formula  symmetry  case  functional  remark  result  experimental value
YIr₂In  P6₃/mmc  uniaxial strain ε = +4.5% along [11̄00]  r2SCAN  -  elastic strain energy 13.10 meV atom⁻¹; stress along the uniaxial loading direction (positive for tension) 4.458 GPa  -
Na₂SeS  P6₃mc  +0.8% (101̄0) biaxial strain  DSH  -  theoretical direct band gap 2.510 eV  -
Mg₂Nb₂Sc  I4/mmm  in the unit cell of Mg₂Hf₂Sc  SevenNet-0 (machine-learned potential)  -  K_0 48 GPa  -
Ta₂Mn  I4/mmm  -  HSE06  -  mean density of states in a window of roughly ±0.2 eV centred on E_F 0.260 states/eV per atom; average Fermi velocity 7.755 10⁵ m/s; Hill-averaged shear modulus G_H 137.1 GPa; Young's modulus E in the Hill approximation 344.8 GPa; C11 452.5 GPa; C12 111.2 GPa  -
SrMg₂Ni  Cmcm  -  BEEF-vdW  -  cell volume per atom 24.6 Å3/atom  -
Sc₈Si₂N₂Se₃S  C2/m  -  PET-OMAD-S (machine-learned potential)  -  cell volume per atom 17.2 Å3/atom  -
Sc₄PTe₄  I4/m  -  rSCAN  -  mean density of states in a window of roughly ±0.2 eV centred on E_F 0.453 states/eV per atom  -
TiRhCo₂  P4/mmm  -  PBEsol  -  mean density of states in a window of roughly ±0.2 eV centred on E_F 1.267 states/eV per atom; average Fermi velocity 2.720 10⁵ m/s; Hill-averaged shear modulus G_H 123.7 GPa; Young's modulus E in the Hill approximation 317.7 GPa; C11 347.3 GPa; C12 201.8 GPa  -
Mg3SeTe2  I-4m2  -  PBEsol  -  E_form -0.94 eV per atom  -
BaSn₆  Cmcm  -  PET-OMAD-S (machine-learned potential)  -  Hill-averaged shear modulus G_H 11.24 GPa; Young's modulus E in the Hill approximation 30.60 GPa; isotropic Poisson ratio (VRH) 0.362; longitudinal acoustic velocity (polycrystalline average) 2.918 km s⁻¹; polycrystalline transverse sound velocity 1.357 km s⁻¹; elastic-constant Debye temperature T_D 141.8 K  -
HfMoTa₂Si₄  Pmmm  -  r2SCAN  -  E_form -0.21 eV per atom  -
Li₂Nb₂Se₃S  P3m1  -  PBEsol  -  C13 39.86 GPa; C33 116.5 GPa; C44 48.50 GPa; isotropic Poisson ratio (VRH) 0.218; longitudinal acoustic velocity (polycrystalline average) 5.126 km s⁻¹; polycrystalline transverse sound velocity 3.078 km s⁻¹  -
B₃AlP₃As  Pmm2  -  r2SCAN  -  K_0 135 GPa  -
HgGe₂SnTe₄  Cmmm  -  rMS-RPBEl  -  mean density of states in a window of roughly ±0.2 eV centred on E_F 0.362 states/eV per atom  -
Ta₂Ti₃Si₄  P2₁/c  -  r2SCAN  -  density ρ 7.624 g/cc; nearest-neighbor distance averaged over all atoms 2.488 Å; lattice constant a 6.651 Å; b-axis lattice constant 6.631 Å; unit cell dimension c 6.464 Å; conventional unit cell angle β 109.3 °  -
Lu₂Zr₂S₇  Fd3̄m  in the unit cell of La₂Zr₂S₇  vdW-DF2  -  theoretical direct band gap 0.695 eV  -
YCo  Cmcm  uniaxial strain ε = -1% along [100]  r2SCAN  -  cell volume per atom 20.0 Å3/atom  -
C₂H₆Br₅SeTa  Cmc2₁  -  DSH  -  theoretical E_gap 4.04 eV  -
C₆H₁₄N₄O₄Te₂  P1̄  under 0.5 GPa pressure  LDA  -  theoretical E_gap 1.49 eV  -
BeSb2  P21/c  at 5 GPa  PBEsol  doubtful  average electron effective mass 0.21 m_e  -
Mn₃Al₂B₂  Cmmm  ferromagnetic (100) planes stacked antiferromagnetically  TASK  -  mean density of states in a window of roughly ±0.4 eV centred on E_F 0.382 states/eV per atom; max. atomic spin moment m_s 3.104 Bohr magnetons  -
MgGeIn₂O₅  P3m1  -  rev-vdW-DF2  -  wavenumber of the lowest-lying optical phonon at the Brillouin zone centre (negative if imaginary) -116.3 1/cm  -
HfTiO₄ (hafnium titanate)  I4̄m2  -  GW (G₀W₀@r²SCAN)  -  theoretical direct band gap 4.289 eV  -
RbNaBa₂P₂  P4̄m2  -  r2SCAN  -  hole effective mass (harmonic mean over directions) 1.261 m_e; Hill-averaged shear modulus G_H 9.94 GPa; Young's modulus E in the Hill approximation 26.54 GPa; C11 41.05 GPa; C12 25.30 GPa  -
MgCuAlTe₃  Cm  -  N12  -  average electron effective mass 0.15 m_e  -
CuGeO3  R3c  -  MACE-MPA-0 (machine-learned potential)  -  wavenumber of the lowest-lying optical phonon at the Brillouin zone centre (negative if imaginary) 108.0 1/cm  -
Mg₂Cu  P4/mmm  -  LDA  -  cell volume per atom 18.7 Å3/atom  Mg2Cu (Fddd): volume = 18.22 Å³/atom (diffraction)
Pt₂NiSi  Fmmm  -  r2SCAN  -  lattice constant a 7.282 Å; b-axis lattice constant 7.535 Å; unit cell dimension c 7.765 Å; density ρ 14.87 g/cc; nearest-neighbor distance averaged over all atoms 2.425 Å  -
InGaCl₆  C2  -  LDA  -  wavenumber of the lowest-lying optical phonon at the Brillouin zone centre (negative if imaginary) 70.40 1/cm  -
TiMoPtSi₃  Amm2  -  PET-OMAD-S (machine-learned potential)  -  cell volume per atom 14.2 Å3/atom  -
Cd₃MnS₃Se  Amm2  +2% (001) biaxial strain, out-of-plane dimension fixed  PBEsol  -  nearest-neighbor distance averaged over all atoms 2.514 Å; min. S–1NN distance 2.442 Å; maximum first-shell S–neighbour separation r_max 2.579 Å  -
Sc₃RuCoGa₄  P6̄  -  SevenNet-l3i5 (machine-learned potential)  -  cell volume per atom 16.6 Å3/atom  -